Simulation summary

[OFR2] rutile-type ruthenium oxide: mean atomic volume = 10 Å³/atom; vs measured: volume 10.45 Å³/atom (diffraction)